Formula  Symmetry  Case  Functional  Remark  Result  experimental value
Sn$_3$GeSi$_2$N$_8$  Pm  (100) biaxial strain, ε = -0.75%  r²SCAN  -  mean electron mass 0.27 electron masses  -
PbTiCl$_3$I$_3$  -  two-dimensional structure, biaxial in-plane strain ε = +1.6%  WC  -  theoretical smallest direct gap 1.445 eV  -
ordered Ta$_{0.5}$Nb$_{0.5}$B  Amm2  +3% [100] uniaxial strain, lateral dimensions fixed  GGA-PBEsol  -  density of states within about 0.2 eV of the Fermi level 0.219 states/eV per atom; energy relative to the unstrained cell 16.16 meV/atom; uniaxial stress, positive in tension 15.56 GPa  -
ZrSnSe$_4$  P$\bar{3}$m1  (0001) biaxial strain, ε = +2.4%  MACE-MPA-0+D3(BJ) (machine-learned potential)  -  energy relative to the unstrained cell 10.42 meV/atom; mean in-plane stress, positive in tension 2.635 GPa  -
Si$_6$GeSn$_5$  Cm  -  GGA-PBEsol  -  energy of formation 0.20 eV per atom  -
fcc Ni  -  -  EAM (force field)  -  bulk modulus 180 GPa  bulk modulus 186 GPa (fcc)
vacancy-ordered double perovskite Cs$_2$TeCl$_6$  Fm$\bar{3}$m  (001) biaxial strain, ε = +1%  GGA-PBEsol  -  theoretical smallest direct gap 2.796 eV  -
Th$_2$Cu  I4/mcm  in the Th$_2$Au lattice  MACE-MPA-0 (machine-learned potential)  without LO-TO splitting  top optical phonon 130 cm⁻¹  -
AlTaO$_4$  P$\bar{4}$m2  -  LDA  -  energy of formation -3.17 eV per atom  -
Sc$_2$InGaO$_6$  Cm  ordered Cm structure with 57% unlike-atom pairs  SevenNet-0 (machine-learned potential)  doubtful: the cells may differ in a second way, such as a distortion that only some of them made, so their differences needn't come from the stated change  energy relative to the Cm order with 29% unlike pairs -34.12 meV/atom  -
Cs$_3$NbO$_8$  I$\bar{4}$2m  -  r²SCAN  -  mean electron mass 2.06 electron masses  -
MgMnTe$_2$  P$\bar{4}$m2  under uniaxial strain of +2.4% in the [001] direction  GGA-PBE  -  volume 32.8 Å³ per atom  -
Cu$_2$InAlO$_4$  P$\bar{3}$m1  (10$\bar{1}$0) biaxial strain, ε = +2%  GGA-PBEsol  -  energy relative to the unstrained cell 9.508 meV/atom; mean in-plane stress, positive in tension 6.363 GPa  -
rutile WO$_2$  -  -  r²SCAN  -  volume 11.1 Å³ per atom  WO2 (P21/c): volume 11.09 Å³/atom (diffraction)
anti-CdCl2-type Cs$_2$O  -  -  GGA-PBEsol  -  lattice constant a 4.125 Å; lattice constant c 20.65 Å; density 4.614 g/cm³; mean distance to the nearest neighbour 2.821 Å; shortest distance from Cs to its first shell of neighbours 2.821 Å; longest distance from Cs to its first shell of neighbours 2.821 Å  a = 4.256, c = 18.99 Å (X-ray powder diffraction), density 4.65 g/cm³ (hexagonal, 298 K)
Sr2LaNbO6  Pmm2  -  LDA  doubtful  hole mass (harmonic mean over directions) 2.724 m_e  -